{"compound": "C4H6Se", "space_group": "C2/c, No. 15", "method": "DFT (LDA)", "cell volume per atom [Å3/atom]": 10}
{"compound": "C12H16NiO2Se8", "space_group": "P-1, No. 2", "method": "rVV10", "cell volume per atom [Å3/atom]": 13}
{"compound": "Cs2NaSbBr6", "space_group": "Fm-3m, No. 225", "method": "DFT-r2SCAN", "cell volume per atom [Å3/atom]": 37}
{"compound": "lanthanum platinum indium oxide LaPtInO6", "space_group": "P312, No. 149", "method": "optB88-vdW", "cell volume per atom [Å3/atom]": 15}
{"compound": "Sc2MnIr2NiAl2", "space_group": "P-4m2, No. 115", "method": "PET-OMat-S (machine-learned potential)", "cell volume per atom [Å3/atom]": 15}
{"compound": "Cu-In compound CuIn5", "space_group": "P4/mmm, No. 123", "method": "r²SCAN+D3(BJ)-ATM", "cell volume per atom [Å3/atom]": 23}
{"compound": "Al2STe2", "space_group": "Imm2, No. 44", "method": "DFT (LDA)", "cell volume per atom [Å3/atom]": 27}
{"compound": "Ag-Sn-Bi compound AgSn2Bi", "space_group": "P2_1/m, No. 11", "method": "DFT-PBEsol", "cell volume per atom [Å3/atom]": 25}
{"compound": "La-Zn-Ga compound LaZn4Ga2", "space_group": "Cmmm, No. 65", "system": "under 5 GPa pressure", "method": "PET-OMat-S (machine-learned potential)", "cell volume per atom [Å3/atom]": 17}
{"compound": "Cs2Ca2H2Cl3F", "space_group": "Cmcm", "method": "r²SCAN+SOC", "cell volume per atom [Å3/atom]": 26}
{"compound": "gadolinium platinum silicide Gd2Pt5Si2", "space_group": "P4/mmm, No. 123", "method": "DFT-HSE06", "cell volume per atom [Å3/atom]": 17}
{"compound": "zinc scandium oxide ZnSc2O", "space_group": "R-3m, No. 166", "method": "BEEF-vdW", "cell volume per atom [Å3/atom]": 16}
{"compound": "GeSe2", "space_group": "P3121", "method": "DFT-r2SCAN", "cell volume per atom [Å3/atom]": 27}
{"compound": "SnPt4S3Se7", "space_group": "P3m1, No. 156", "system": "-1.5% biaxial strain parallel to (0001)", "method": "rev-vdW-DF2", "cell volume per atom [Å3/atom]": 21}
{"compound": "NaCl-type americium phosphide", "experiment": "volume = 23.29 Å³/atom (diffraction)", "method": "DFT (LDA)", "cell volume per atom [Å3/atom]": 22}
{"compound": "Ce-Cu-In compound CeCuIn2", "space_group": "Cmcm, No. 63", "method": "SevenNet-l3i5 (machine-learned potential)", "remark": "doubtful: it relaxed to a cell whose proportions differ from the given one's by over 8%", "cell volume per atom [Å3/atom]": 23}
{"compound": "Ti2WSi3C6", "space_group": "P3m1, No. 156", "method": "DFT-PBEsol", "cell volume per atom [Å3/atom]": 12}
{"compound": "Hf2Zr2N3", "space_group": "R3m", "system": "+1.6% uniaxial strain along [0001]", "method": "PET-MAD-S 1.6 (machine-learned potential)", "cell volume per atom [Å3/atom]": 14}
{"compound": "HfNi2Si2", "space_group": "I4/mmm", "system": "+0.5% uniaxial strain along [110]", "method": "SG4", "cell volume per atom [Å3/atom]": 13}
{"compound": "strontium indium oxide Sr6In2O", "space_group": "Fm-3m, No. 225", "method": "r²SCAN+rVV10", "cell volume per atom [Å3/atom]": 33}
{"compound": "yttrium chromium carbide Y2Cr2C3", "space_group": "C2/m, No. 12", "system": "+2% biaxial strain parallel to (001)", "method": "DFT-HSE06", "cell volume per atom [Å3/atom]": 13}
{"compound": "PbAl2ZrO6", "space_group": "P4/mmm", "method": "DFT-PBEsol", "cell volume per atom [Å3/atom]": 10}
{"compound": "Rh-Sn compound RhSn4", "space_group": "P3_121, No. 152", "system": "under 1.5 GPa pressure", "method": "PET-OMAD-S (machine-learned potential)", "cell volume per atom [Å3/atom]": 22}
{"compound": "Y2Sc2InN5", "space_group": "C2", "method": "DFT-r2SCAN", "cell volume per atom [Å3/atom]": 13}